Simulation summary

## PbSnSe2 (P4/mmm), +0.8% biaxial strain in the (001) plane
BEEF-vdW results
calculated E_gap: 0.00 eV

## Hg₃S₂Se (Imm2), fixed Cd₃S₂Se cell
SCAN results
calculated E_gap: 0.00 eV

## SrPb₂O₂I₂ (C2/m), (001) biaxial strain, ε = +1%
DD-r2SCANH+SOC results
calculated E_gap: 3.76 eV

## thallous fluoride (P4/nmm)
rVV10 results
calculated E_gap: 2.71 eV

## InSn (C2/m)
WC results
calculated E_gap: 0.00 eV
lab value: InSn (phase not stated): band gap 0 eV (a metal, no gap)

## Zr2CuSn (P4/mmm)
DFT-HSE06 results
calculated E_gap: 0.00 eV

## Ba5Ta4O15 (P-3m1), +1.6% uniaxial strain along [1-100]
BEEF-vdW results
calculated E_gap: 3.29 eV
lab value: unstrained Ba5Ta4O15 (P-3m1): band gap 3.98 eV (powder, UV-vis diffuse reflectance)

## Mg₆ZnO₇ (R3̄m)
DFT-HSE06 results
calculated E_gap: 5.40 eV

## Sc₂CuAgSe₄ (Cm), under 6 GPa pressure
HISS results
calculated E_gap: 1.90 eV

## Cr₅NiPt₂N₂ (I4/mmm)
DFT-r2SCAN results
calculated E_gap: 0.00 eV

## FeAlF₅ (Immm)
DFT-HSE06 results
calculated E_gap: 4.61 eV

## LaHg₃Al (I4mm), (001) biaxial strain, ε = -1%
DFT-HSE06 results
calculated E_gap: 0.00 eV